monoclinic Sb4S3Se3 (space group P21/m), v_Sb^{0} center (next to 5 S and 1 Se), supercell size: 40 atoms, reference: pure elements | r2SCAN+rVV10 (remark: doubtful: it includes the strain energy of another functional's geometry) | defect formation energy: 2.9 eV
monoclinic ZnPdLi2O4 (space group P2/m) | DFT-HSE06 | calculated bandgap: 1.9 eV
fct PtCo, Bi_Co center, 1-in-16 replacement | DFT-r2SCAN (remark: doubtful: it includes the strain energy of another functional's geometry) | energy of substitution: 1.3 eV
monoclinic KCN (010) (space group Cc), slab thickness = 6.5 Å | DFT-HSE06 | calculated minimum direct band gap: 6.416 eV
tetragonal CuNiZrSi2 (100) (space group I-4m2), slab thickness = 3.7 Å | DFT (LDA) | E_vac − EF: 4.2 eV
orthorhombic Al2AgSrSi (010) (space group Imm2), slab thickness = 4.4 Å | v2-sregTM | E_vac − EF: 3.5 eV
rhombohedral NiSrH6 (space group R-3m), H_i^{0} center, supercell size: 32 atoms, reference: pure elements | DFT-HSE06 (remark: doubtful: it includes the strain energy of another functional's geometry) | defect formation energy: 1.5 eV
hexagonal TiB2, In_Ti center, 1-in-8 replacement | optB88-vdW | electronic density of states near the Fermi level (within about 0.4 eV): 0.167 states/eV per atom
orthorhombic Al3ZnAu4Sr2 (space group C222) | DFT-r2SCAN | electronic density of states near the Fermi level (within about 0.4 eV): 0.466 states/eV per atom
MgV2O4 (space group I41/amd), Pt substituting for V, 1 in 8 | DFT-HSE06 | energy of substitution: 7.3 eV
ZrSnSe4, Ga substituting for Sn in a sheet, 25% Ga | HSE12s | electronic density of states near the Fermi level (within about 0.4 eV): 0.306 states/eV per atom
spinel CdCr2S4 (space group Fd-3m) | DFT (LDA) | largest single-site spin moment (m_max): 2.725 μ_B; vs observed: ordered moment 3 μB (normal cubic spinel, single crystal, for Cr, 2 K, SQUID magnetometry)
tetragonal In2Ti4C (001) (space group I41/amd), slab thickness = 6.4 Å | DFT (LDA) (remark: doubtful: it includes the strain energy of another functional's geometry) | surface energy γ: 1.3 J/m²
trigonal NiCo3Rh2 (11-20) (space group P3m1), slab thickness = 7.7 Å | DFT-r2SCAN | electronic density of states near the Fermi level (within about 0.2 eV): 1.002 states/eV per atom | spin polarization ratio near the Fermi energy: -37.52 % | largest single-site spin moment (m_max): 2.167 μ_B
tetragonal MoW5 (110) (space group P4/mmm), slab thickness = 8.9 Å | r2SCAN+SOC | E_vac − EF: 4.9 eV
Zr2Co6B (space group Fm-3m), neutral B vacancy, 36-atom cell, from the pure elements | DFT-HSE06 (remark: doubtful: it includes the strain energy of another functional's geometry) | defect formation energy: 1.7 eV